{"formula": "cochromite (CoCr2O4)", "case": "-2.4% biaxial strain in the (001) plane", "xc": "GGA-PBEsol", "maximum site-projected spin moment [μ_B]": 2.713, "elastic strain energy [meV/atom]": 9.070, "half-trace of the in-plane stress tensor (compression negative) [GPa]": -5.696}
{"formula": "Ta3NbGe4", "sg": "Pmmm", "xc": "revTPSS", "DOS within ~0.2 eV of E_F [states/eV per atom]": 0.658}
{"formula": "Sc2PCl", "sg": "Fmmm", "case": "at 9 GPa", "xc": "LDA", "cell volume per atom [Å³/atom]": 16.7}
{"formula": "cubic ZnS", "sg": "F-43m", "case": "at 12 GPa", "xc": "GGA-PBEsol", "enthalpy difference with respect to the R3m structure [meV/atom]": -1.06}
{"formula": "Ni2SSe", "sg": "P-6m2", "xc": "GGA-PBE", "single-crystal elastic constant C33 [GPa]": 179.8, "single-crystal elastic constant C44 [GPa]": 3.60}
{"formula": "ZrNb3C2N2", "sg": "P-3m1", "case": "P-3m1 order with 25% unlike pairs", "xc": "r²SCAN", "DOS within ~0.4 eV of E_F [states/eV per atom]": 0.341, "configurational energy (P3m1 ordering taken as zero) [meV/atom]": -0.627}
{"formula": "In3GaP2As2", "sg": "P3m1", "xc": "GGA-PBEsol", "cell volume per atom [Å³/atom]": 25.4}
{"formula": "tetragonal HfNbN2", "sg": "P4/mmm", "xc": "GGA-PBEsol", "DOS within ~0.2 eV of E_F [states/eV per atom]": 0.424, "G_H [GPa]": 162.5, "Hill Young's modulus E_H [GPa]": 415.0, "single-crystal elastic constant C11 [GPa]": 518.3, "single-crystal elastic constant C12 [GPa]": 291.8, "single-crystal elastic constant C13 [GPa]": 125.0}
{"formula": "WC-type HfN", "xc": "PET-OMAD-S (machine-learned potential)", "bulk modulus B_0 [GPa]": 247, "lab value": "HfN (Fm-3m): bulk modulus = 260 GPa"}
{"formula": "tetragonal WSi2", "sg": "I4/mmm", "case": "+1% biaxial strain in the (001) plane", "xc": "GGA-PBE", "a [Å]": 3.261, "c-axis length [Å]": 7.841, "density [g/cc]": 9.562, "avg. NN distance r_NN [Å]": 2.603, "shortest W–neighbor distance in the first coordination shell [Å]": 2.625, "maximum first-shell W–neighbour separation r_max [Å]": 2.645, "lab value": "unstrained WSi2 (C11b, I4/mmm): a = 3.2, c = 7.81 Å, density = 9870 kg/m³, or 9.87 g/cm³"}
{"formula": "hexagonal ordered Zr2In0.5Al0.5C", "sg": "P-6m2", "xc": "SevenNet-0 (machine-learned potential)", "single-crystal elastic constant C44 [GPa]": 44.48}
{"formula": "hcp Al", "case": "+3% shear strain between [1-100] and [11-20]", "xc": "PET-OMAD-S (machine-learned potential)", "remark": "without LO-TO splitting", "highest Γ-point phonon frequency [1/cm]": 307}
{"formula": "TaTiV2O8", "sg": "Cm", "xc": "r²SCAN", "maximum site-projected spin moment [μ_B]": 1.110}
{"formula": "TiSiC2", "sg": "R3m", "xc": "PW91", "electron effective mass [m0]": 0.80}
{"formula": "rhombohedral ordered YIn0.5Ga0.5O3", "sg": "R3", "xc": "LDA", "remark": "doubtful", "hole eff. mass (directional harmonic avg.) [m0]": 2.668}
{"formula": "cubic Ca3NCl3", "sg": "Pm-3m", "case": "at 2 GPa", "xc": "GGA-PBEsol", "cell volume per atom [Å³/atom]": 20.8}